Task: estimate the GGA-PBEsol result for lanthanum orthoantimonate in C2/c.
Answer: calculated minimum direct energy gap 2.707 eV

Task: estimate the optB88-vdW result for In2AlCo4Ge in Pmmm (+3% biaxial strain parallel to (001)).
Answer: magnetic moment per atom 0.25 μ_B/atom

Task: estimate the PET-OMat-S (machine-learned potential) result for MgHg2SeTe2 in P3m1.
Answer: V/N 34.0 Å3/atom

Q: What does HSE give for BeZn3S4 in I-42m?
A: The calculated band-gap energy is 4.00 eV.

Q: What does GGA-PBEsol give for K2H2IBr3 in P3m1?
A: The formation energy is -1.06 eV atom⁻¹.

Task: estimate the LDA result for ordered PbS0.25Se0.25Te0.5 in Pm.
Answer: min. optical phonon freq. at Γ (imag. as negative) 21.69 1/cm

Q: What does GGA-PBEsol give for GaAgHf4 in I422?
A: The bulk modulus K is 126 GPa.

Experiment gives MgCrO4 (Cmcm) a volume of 11.78 Å³/atom (diffraction).
Q: What does GGA-PBEsol give for magnesium chromate(VI) in P2_1/c?
A: The V/N is 24.2 Å3/atom.

Q: What does rev-vdW-DF2 give for ordered Hg0.75Zn0.25Se0.25Te0.75 in Pmm2 (+0.8% biaxial strain parallel to (001))?
A: The strain-induced change in total energy is 0.344 meV per atom and the avg. in-plane stress (+ = tension) is 0.280 GPa.

Task: estimate the LDA result for InGa3Al2P6 in P3m1.
Answer: directional harmonic mean hole mass ⟨1/m_h*⟩⁻¹ 0.336 m0

Task: estimate the optB88-vdW result for AlWTiC in P-3m1.
Answer: V/N 13.6 Å3/atom

Task: estimate the r²SCAN result for InAuAt4 in I-4.
Answer: formation energy -0.56 eV atom⁻¹